DFT results

potassium magnesium carbonate [R3̄m]; HSE06; theoretical smallest valence-to-conduction band separation at the same k-point 6.18 eV
Cd₂Cu₃CsS₄ [I4̄m2]; HSE06; theoretical smallest valence-to-conduction band separation at the same k-point 1.45 eV; density ρ 5.10 g/cm^3
CrAsS4 [C2/m]; PBE; theoretical smallest valence-to-conduction band separation at the same k-point 0.63 eV
orthorhombic vanadium(III) phosphate [Cmcm]; HSE06; theoretical smallest valence-to-conduction band separation at the same k-point 3.20 eV
vacancy-ordered double perovskite cesium zirconium chloride; HSEsol; theoretical smallest valence-to-conduction band separation at the same k-point 5.02 eV; density ρ 3.35 g/cm^3; signed distance to the hull of all other phases (positive above) -154 meV per atom; vs lab value: density = 3.33 g/cm³ (cubic); Cs2ZrCl6 (Fm-3m): optical gap = 4.77 eV (nanostructure, UV-visible absorption onset)
AgPbOBr [P4/nmm]; HSE06; theoretical smallest valence-to-conduction band separation at the same k-point 2.00 eV
RbNaB₂F₈ [P3̄]; HSE06; theoretical smallest valence-to-conduction band separation at the same k-point 10.26 eV
TaAlSrO₅ [C2/c]; HSE06; theoretical smallest valence-to-conduction band separation at the same k-point 6.14 eV; density ρ 6.01 g/cm^3; signed distance to the hull of all other phases (positive above) 112 meV per atom
TcNiO₃ [R3̄]; r2SCAN; theoretical smallest valence-to-conduction band separation at the same k-point 1.61 eV
AgRbF₄ [C2/m]; HSE06; theoretical smallest valence-to-conduction band separation at the same k-point 4.14 eV
HgLiCsSe₂ [I4̄m2]; HSE06; theoretical smallest valence-to-conduction band separation at the same k-point 1.73 eV
magnesium orthotitanate [Imma]; HSE06; theoretical smallest valence-to-conduction band separation at the same k-point 5.23 eV; density ρ 3.57 g/cm^3; signed distance to the hull of all other phases (positive above) 25 meV per atom; vs lab value: Mg2TiO4 (Fd-3m): density = 3.53 g/cm³ (298 K)
MnFe2S4 [Pc]; r2SCAN; theoretical smallest valence-to-conduction band separation at the same k-point 1.11 eV
vacancy-ordered double perovskite Cs2PdBr6 [Fm-3m]; r2SCAN+rVV10; theoretical smallest valence-to-conduction band separation at the same k-point 0.78 eV
SnKP [P6₃mc]; HSE06; theoretical smallest valence-to-conduction band separation at the same k-point 1.53 eV
NaZn(CO₃)(OH) [Pc]; HSE06; theoretical smallest valence-to-conduction band separation at the same k-point 5.70 eV
AlLiKF₅ [C2/c]; PBE; theoretical smallest valence-to-conduction band separation at the same k-point 7.06 eV
chalcopyrite magnesium germanium arsenide; r2SCANh; theoretical smallest valence-to-conduction band separation at the same k-point 1.72 eV; density ρ 4.19 g/cm^3; signed distance to the hull of all other phases (positive above) 5 meV per atom
vanadium phosphorus trisulfide [C2/m]; HSE06+D3; theoretical smallest valence-to-conduction band separation at the same k-point 3.20 eV; density ρ 3.23 g/cm^3
CdSi4P4Cl2 [P-3m1]; r2SCAN+rVV10; theoretical smallest valence-to-conduction band separation at the same k-point 1.98 eV
GdBa₂KS₄ [I4̄2m]; r2SCAN; theoretical smallest valence-to-conduction band separation at the same k-point 2.65 eV
stannite-type GaZn₂CuSe₄; r2SCANh; theoretical smallest valence-to-conduction band separation at the same k-point 1.74 eV; density ρ 5.42 g/cm^3; signed distance to the hull of all other phases (positive above) 3 meV per atom
boron subarsenide (B₆As); HSE06; theoretical smallest valence-to-conduction band separation at the same k-point 3.54 eV; vs lab value: B6As (R-3m): smallest direct gap = 3.46 eV (film, room-temperature spectroscopic ellipsometry)
LiDyS2 [R-3m]; vdW-DF3-opt2 (remark: 4f levels left out); theoretical smallest valence-to-conduction band separation at the same k-point 2.39 eV
MoCuCsSe₄ [I4̄]; HSE06; theoretical smallest valence-to-conduction band separation at the same k-point 2.00 eV
Ni₃Ac₄O₉ [I4mm]; HSE06; theoretical smallest valence-to-conduction band separation at the same k-point 2.01 eV
magnesium fluoride [I4₁/amd]; HSE06; theoretical smallest valence-to-conduction band separation at the same k-point 9.70 eV; density ρ 2.84 g/cm^3; signed distance to the hull of all other phases (positive above) 27 meV per atom; vs lab value: MgF2 (P42/mnm): optical gap = 11.8 eV (single crystal); MgF2 (sellaite, rutile type, P42/mnm): density = 3.177 g/cm³ (291 K, X-ray diffraction)
Sm₆O₁₀ [C2/m]; HSE06 (remark: 4f levels left out); theoretical smallest valence-to-conduction band separation at the same k-point 5.28 eV
barium fluoride [P2₁/m]; HSE06; theoretical smallest valence-to-conduction band separation at the same k-point 7.91 eV; density ρ 5.04 g/cm^3; signed distance to the hull of all other phases (positive above) 60 meV per atom; vs lab value: BaF2 (Fm-3m): smallest direct gap = 11.0 eV (far-UV reflectance), density = 4.88 g/cm³ (single crystal)
RhMnZnO₄ [Imma]; r2SCAN; theoretical smallest valence-to-conduction band separation at the same k-point 0.52 eV
cesium auride oxide [P6₃/mmc]; HSE06; theoretical smallest valence-to-conduction band separation at the same k-point 2.44 eV
Pd₃Se₅Cl [P1̄]; HSE06; theoretical smallest valence-to-conduction band separation at the same k-point 1.44 eV